Computed values

| compound | space group | system | theory | remark | result | experiment |
|---|---|---|---|---|---|---|
| monoclinic Mo4ZrHfO16 | #5 | (001)-plane biaxial strain: +0.5% | vdW-DF2 | - | CBM effective mass 1.71 m0 | - |
| UCo3 | R-3m | +4.5% biaxial strain in the (0001) plane | DFT-LDA | - | average volume per atom 13 Å³ per atom | - |
| Ge2SeTe | - | sheet, +0.75% biaxial strain in its plane | HSE06 hybrid DFT | - | IP 4.7 eV | - |
| Na2MgSiS4 | I-42m | - | DFT (PBEsol) | - | direction-averaged hole mass m_h (harmonic mean) 0.965 m0; Voigt–Reuss–Hill shear modulus 14.26 GPa; Young's modulus E in the Hill approximation 37.68 GPa; elastic stiffness coefficient c11 51.14 GPa; elastic stiffness coefficient c12 24.93 GPa | - |
| SrCaLa2Ag2Se6 | Pm | - | DFT (PBEsol) | - | average volume per atom 26 Å³ per atom | - |
| orthorhombic NiIr3Si2 | #72 | - | LAK | - | DOS near E_F (about ±0.4 eV) 0.582 states/eV per atom | - |
| chalcopyrite CdSiP2 | - | (001)-plane biaxial strain: +1.5% | OFR2 | - | average volume per atom 21 Å³ per atom | - |
| rhombohedral Sn2Fe3 | #166 | - | r2SCAN meta-GGA | - | net magnetic moment μ 1.4 μB per atom | net moment 1.18 μB/atom (roughly, at 5 K) |
| ScHfN | P-6m2 | at 7.5 GPa | DFT (PBEsol) | - | DOS near E_F (about ±0.2 eV) 0.356 states/eV per atom | - |
| monoclinic Co2Se3 | #11 | uniaxial strain ε = +1% along [001] | PET-OMat-S (machine-learned potential) | - | total energy per atom referenced to zero strain 0.296 meV/atom; applied uniaxial stress (σ > 0 for tension) 0.548 GPa | - |
| orthorhombic MnNF | #31 | external pressure of 2 GPa | DFT-LDA | - | net magnetic moment μ 0.0 μB per atom | - |
| cubic Fe3As | #223 | - | PBEsol+SOC | - | computed electronic band gap 0.0 eV | - |
| Ba2CoLiN | P4/mmm | on the lattice of Ba2CoAgN | r2SCAN meta-GGA | doubtful | maximum atom-resolved spin moment 0.000 μB | - |
| orthorhombic GaAlS2Se | #36 | (010)-plane biaxial strain: -1.6% | GLLB-SC | doubtful | CBM effective mass 0.43 m0 | - |
| tetragonal Cd2Zn4Mn | #139 | - | HSE06 hybrid DFT | not the ground state | computed electronic band gap 0.0 eV | - |
| tetragonal Al4Ga3LiCa2 | #115 | - | MACE-MPA-0 (machine-learned potential) | - | average volume per atom 20 Å³ per atom | - |